First-principles data

We ran r²SCAN on Sc4IrIn3 in P4/mmm (remark: the magnetic order is undecided) and found that its highest magnetic moment on any atom is 0.40 Bohr magnetons, its μ_0M_s is 0.00 T, its Fermi-level spin polarization magnitude is 0.00 % and its energy change from FM to the most stable non-FM ordering is -2 meV per magnetic atom.
When BeSnAsP in Cc is calculated with r²SCAN, the crystallographic density D_x is 4.61 g/cm3, the energy above the lowest-energy combination of other phases is 5 meV atom⁻¹ and the E_coh is 3.60 eV per atom.
We ran Boltzmann equation in the hybrid HSE06 on LiSi2N3 in Cmc21 and found that its wave-like tunneling fraction of κ_L at 300 K from the Boltzmann transport equation with HSE06 is 0.57 %, its HSE06 Boltzmann-transport lattice thermal conductivity anisotropy (highest/lowest direction) at 300 K is 1.37, its lattice thermal conductivity along the least conductive direction at 300 K (BTE, HSE06) is 50.15 W/m-K, its mean relative phonon linewidth at 300 K (BTE, HSE06) is 0.39 % and its directionally averaged HSE06 κ_L at 300 K is 61.63 W/m-K.
When CsAgSn3 in I4mm is calculated with r2SCAN+rVV10, the formation enthalpy is -0.17 eV per atom.
When La3YO6 in Ia-3 (gap: HSE06, wavelength: 589, thickness: 500) is calculated with an independent-particle absorption spectrum (r2SCAN, shifted to HSE06's gap), the calculated optical absorption edge minus bandgap is 0.44 eV, the optical constant n at 589 nm is 1.97 and the double refraction for 589 nm light is 0.000.
We ran r²SCAN on Fe2CoPt4Cu in P4mm and found that its net magnetization is 1.22 μB/atom.
When the (100) surface of La2Pd4GaGe3 in P-4m2 is calculated with r²SCAN, the surface energy per unit area is 1.20 J m⁻².
We ran r²SCAN on Ba8Pt5 in Amm2 and found that its B_0 is 31 GPa.
We ran HSE06 on KScGe2O6 in C2/c and found that its calculated E_g^dir is 5.70 eV, its calculated band gap including spin-orbit coupling is 5.62 eV, its crystallographic density D_x is 4.08 g/cm3 and its energy above the lowest-energy combination of other phases is -14 meV atom⁻¹.
When Y3Si6N11 in P4bm is calculated with HSE06, the calculated E_g^dir is 4.34 eV.
When the (001) surface of HfNbSn in I4/mmm is calculated with r2SCAN+rVV10, the surface energy per unit area is 1.45 J m⁻².
When chalcopyrite CuAlSe2 is calculated with perturbation theory (r2SCAN), the ε_∞ (AMSET input) is 7.0.
We ran HSE06 on Cu2CdGeTeS3 in Cm and found that its calculated E_g^dir is 1.25 eV.
We ran r²SCAN on V2BC in Cmcm and found that its crystallographic density D_x is 5.69 g/cm3, its energy above the lowest-energy combination of other phases is 44 meV atom⁻¹, its E_coh is 6.49 eV per atom and its total density of states (TDOS) at E_F is 0.49 per eV per atom.
When KTa3S6 in P-62m is calculated with r²SCAN, the smallest principal plasma frequency is 0.10 eV, the maximum directional plasma frequency ω_p,max is 3.05 eV, the plasma frequency ω_p along a is 3.05 eV, the Drude plasma frequency for E ∥ b is 3.05 eV, the plasma frequency ω_p along c is 0.10 eV and the rms group velocity of electrons at the Fermi energy is 3.65 10⁵ m/s.
We ran r²SCAN on Tl2MgCl4 in Cmce and found that its net magnetization is 0.00 μB/atom.
When ScInTe3 in R3m (temperature: 300) is calculated with derived from AMSET without the carriers' screening of phonons (r2SCAN's bands fitted to HSE06's, with spin-orbit coupling), and from the phonons' Boltzmann equation (r2SCAN+rVV10), the n-type zT_max at 600 K with κ_lat extrapolated from 300 K is 0.437.
We ran r2SCAN+rVV10 on ZnAuGaSe3 in Cm and found that its formation enthalpy is -0.49 eV per atom.
When Cr3Si-type Nb3Rh is calculated with r²SCAN, the clean-limit λ_L (r2SCAN, SOC-corrected where applicable) is 61 nm, the clean-limit coherence length (r2SCAN, with any SOC correction) is 1000 nm, the λ × mean-squared phonon energy from r2SCAN (SOC correction included, if any) is 148 meV² and the logarithmically averaged phonon energy ħω_log is 17.7 meV.
When Ba2ZnSi2O7 in C2/c is calculated with r2SCAN+U, the cell volume per atom is 14.9 Å3/atom. Experimentally, it has a volume of 14.81 Å³/atom (293 K, diffraction).
When CuAl5 in P4/mmm is calculated with r²SCAN, the clean-limit λ_L (r2SCAN, SOC-corrected where applicable) is 24 nm, the clean-limit coherence length (r2SCAN, with any SOC correction) is 3824 nm, the λ × mean-squared phonon energy from r2SCAN (SOC correction included, if any) is 313 meV² and the ω_log (r2SCAN, with any SOC correction) is 22.9 meV.
When Cu2HgSiSeS3 in Pmn21 is calculated with r2SCANh, the cell volume per atom is 20.0 Å3/atom.
When the (110) surface of BeCdSn2P4 in I-4 is calculated with r2SCAN+rVV10, the surface energy per unit area is 0.95 J m⁻².
We ran ensemble Monte Carlo (on r2SCAN's valleys corrected by HSE06) on AgMg2GaS4 in I-42m and found that its drop in electron drift velocity from its peak to its value at twice the peak field is 34 %, its electron v_d,max is 1.81 10⁷ cm/s, its E-field to attain 90% of max. electron velocity is 79 kV/cm, its Monte Carlo electron mobility along the field is 380 cm²/(V s), its threshold field E_th for peak electron velocity is 110 kV/cm and its mean electron energy ⟨E⟩ (F = 100 kV/cm) is 0.263 eV.
When CsDyO2 in P63/mmc is calculated with AMSET (on r2SCAN's bands), the electron mobility (μ_e) in the PD is 41.5 cm²/(V s) and the μ_h (photodiode) is 5.1 cm²/(V s).
When Sc6GeSe5 in Pmmm is calculated with r²SCAN, the crystallographic density D_x is 4.97 g/cm3, the energy above the lowest-energy combination of other phases is 18 meV atom⁻¹, the E_coh is 5.09 eV per atom and the total density of states (TDOS) at E_F is 0.50 per eV per atom.
When the (041) surface of ZrBi in Cmcm is calculated with r²SCAN, the work function Φ is 4.15 eV.
When MgCd2Se3 in Cmc21 (temperature: 300) is calculated with r2SCAN+rVV10, the phonon thermal conductivity along the c axis at 300 K from r2SCAN Boltzmann transport calculations is 4.38 W/m-K.
When AgMg2InTe4 in I-42m is calculated with HSE06, the calculated energy band gap is 2.03 eV.
We ran r²SCAN on CeTa2O6 in P4/mmm (remark: the magnetic order is undecided) and found that its net magnetization is 0.13 μB/atom.
When AlGeO3 in P-31m is calculated with r2SCANh, the cell volume per atom is 11.6 Å3/atom.
When Mg2Ga2TeS4 in P-3m1 is calculated with r2SCAN+rVV10 (remark: without scattering by electrons; metallic, and in good metals electrons carry most of the heat; the lattice part leaves out scattering by electrons, so may be too high), the r2SCAN phonon thermal conductivity in the a direction at 300 K from Boltzmann transport theory is 8.09 W/m-K, the BTE-calculated b-direction phonon thermal conductivity κ_ph at 300 K in r2SCAN is 8.09 W/m-K, the phonon thermal conductivity along the c axis at 300 K from r2SCAN Boltzmann transport calculations is 1.10 W/m-K, the average LTC at 300 K excluding isotope scattering, from r2SCAN Boltzmann transport calculations is 5.86 W/m-K and the r2SCAN-BTE phonon thermal conductivity at 300 K, maximised over all directions is 8.09 W/m-K.